At the HISS level, trigonal CoAs₂O₆ (P-31m, No. 162) (remark: not the ground state) shows a largest single-site spin moment (m_max) of 2.775 μB. Measurements on it find an ordered moment of 2.66 μB (for Co, low-temperature neutron powder diffraction).
According to DFT (r2SCAN), neutral Co on the Cu site (next to 3 Al, 2 Co, 2 Cu and 2 Ti) in monoclinic Ti₂CoCu₃Al₂ (Pm, No. 6) (32-atom host supercell) has a density of states within about 0.4 eV of the Fermi energy of 0.661 states/eV per atom.
At the MACE-MPA-0 (machine-learned potential) level, La2Fe2Al2C (C2/m) (remark: doubtful: it relaxed to a cell whose proportions differ from the given one's by over 8%) shows an enthalpy of formation of -0.31 eV atom⁻¹.
According to optB88-vdW, a thin film exposing the (010) face of KCNS (≈13 Å thick, S → Te substitution at the outermost S sites) has a conduction band minimum below the vacuum level of 2.09 eV.
At the HSEsol level, the (100) surface plane of tetragonal YZnSn₂ (P4/nmm, No. 129) (thickness t = 6.5 Å) shows a work function φ of 4.29 eV.
At the DFT (PBEsol) level, wurtzite cadmium(II) oxide shows a bulk modulus K of 102 GPa. Measurements on CdO (Fm-3m) find a bulk modulus of 140 GPa.
According to vdW-DF-C09, the (110) surface plane of tetragonal La₄Ag₃Cu (P4/mmm, No. 123) (thickness t = 13.1 Å) (remark: doubtful: it includes the strain energy of another functional's geometry) has a surface energy of 1.14 J m⁻².
At the MACE-MPA-0 (machine-learned potential) level, the (11-20) surface plane of trigonal MgLaCuP₂ (P3m1, No. 156) (thickness t = 8.2 Å) shows a surface energy of 0.91 J m⁻².
According to DFT (PBEsol), the (11-20) surface plane of rhombohedral RaWF₆ (R-3m, No. 166) (thickness t = 11.4 Å) has a density of states within about 0.2 eV of the Fermi energy of 2.036 states/eV per atom.
According to DFT (PBEsol), a Fe substitutional on Rh in A15 Cr₃Rh (1 of 8 replaced) has a density of states within about 0.4 eV of the Fermi energy of 1.367 states/eV per atom, an electron spin polarization in an energy window around EF of 2.26 %, a total magnetic moment per cell of 2.968 μB and a largest single-site spin moment (m_max) of 1.338 μB.
At the PBE0 level, LiLa2FeO6 (R-3) (remark: not the ground state) shows a calculated widest DOS gap near the Fermi level EF of 3.397 eV, a calculated energy gap between occupied and unoccupied states of 3.397 eV and a largest single-site spin moment (m_max) of 2.707 μB.
At the hybrid DFT (HSE06) level, the (110) surface of Fe3Co2Ni (P4mm) (5.2 Å film) shows a magnetic moment per atom of 2.36 Bohr magnetons per atom.
According to hybrid DFT (HSE06), the (101) surface plane of tetragonal VSn₂ (I4/mcm, No. 140) (thickness t = 4.1 Å) has a density of states within about 0.2 eV of the Fermi energy of 0.369 states/eV per atom.
At the r²SCAN+D4+SOC level, a Ga substitutional on Cd (3-fold site) in triclinic Cd₃Tl₂Sb₃ (P-1, No. 2) (1 of 12 replaced) (remark: doubtful: it includes the strain energy of another functional's geometry) shows an energy of substitution of 0.52 eV.
According to DFT (r2SCAN), the (10-10) surface of Ni3In (P63/mmc) (9.1 Å film) (remark: doubtful) has a work function φ of 4.43 eV.
At the TASK level, tetragonal Sc₂As (P4/nmm, No. 129) shows a density of states within about 0.2 eV of the Fermi energy of 0.703 states/eV per atom.
According to DFT (LDA), the (11-20) surface plane of trigonal Al₂BPAs₂ (P3m1, No. 156) (thickness t = 9.4 Å) (remark: doubtful: it includes the strain energy of another functional's geometry) has a surface energy of 0.52 J m⁻².
At the optPBE-vdW level, the (001) surface plane of cubic Ca₈PN₄ (F-43m, No. 216) (thickness t = 10.5 Å) shows a density of states within about 0.2 eV of the Fermi energy of 0.207 states/eV per atom.
At the HISS level, the (11-20) surface of MgCd3SeTe3 (P3m1) (11.3 Å film) shows a calculated minimum direct band gap of 2.597 eV.
According to DFT (r2SCAN), the (110) surface plane of monoclinic Fe₇Ga₃ (C2/m, No. 12) (thickness t = 10.5 Å) has an average nearest-neighbor distance of 2.484 angstrom, a geometric slab thickness excluding atomic radii of 9.630 angstrom and a minimum nearest-neighbour distance of 2.424 angstrom.
According to PET-OMat-S (machine-learned potential), a Ga substitutional on Ge (next to 4 Cu and 4 V) in tetragonal ZrVCu₂Ge₄ (P4mm, No. 99) (1 of 16 replaced) has an energy of substitution of -0.19 eV.
According to r²SCAN+rVV10, the (0001) surface of Fe6ZrGe4 (R-3m) (6.6 Å film) (remark: not the ground state) has a largest single-site spin moment (m_max) of 2.956 μB.
At the hybrid DFT (HSE06) level, the (100) surface plane of tetragonal In₂AlPAs₂ (I-4m2, No. 119) (thickness t = 6.2 Å) shows a VBM depth below vacuum of 5.51 eV.
According to r²SCAN+D3(BJ)-ATM, a Se substitutional on P in monoclinic In₃N₂P (Cc, No. 9) (1 of 6 replaced) (remark: doubtful: it includes the strain energy of another functional's geometry) has an energy of substitution of -0.30 eV.